ordered W0.5Mo0.5N (P3m1, trigonal) by rVV10 => calculated bandgap 0.0 eV
ferroelectric LiTaO3 (R3c, rhombohedral), under biaxial strain of -4.5% in the (0001) plane by GLLB-SC => calculated bandgap 6.4 eV [measured: unstrained LiTaO3 (R3c): band gap 4.8 eV (powder, UV-vis diffuse reflectance)]
Ta2N (P6_3/mmc, hexagonal) by LAK => calculated bandgap 0.0 eV [measured: Ta2N (hexagonal, P63/mmc): band gap 0 eV (metallic, no gap)]
ordered Ga0.25Al0.75N (Pm, monoclinic), under uniaxial strain of +1.2% in the [100] direction by HSE06@PBE => calculated bandgap 4.8 eV [measured: Ga0.25Al0.75N (alloy, wurtzite, P63mc): band gap 5.25 eV (film, 300 K, deep-UV photoluminescence)]
GeSiN2O (Cc, monoclinic), under uniaxial strain of -2% in the [010] direction by HSE06@PBE => calculated bandgap 5.4 eV
PbCl2, 2D form by GGA-PBEsol => calculated bandgap 3.0 eV
ordered Sn0.2Si0.8C (P3m1, trigonal) by GW (G0W0@PBE) => calculated bandgap 1.3 eV
cubic ReO3 (Pm-3m), started as Im-3 by r²SCAN => calculated bandgap 0.0 eV [measured: band gap 0 eV (metallic, no gap)]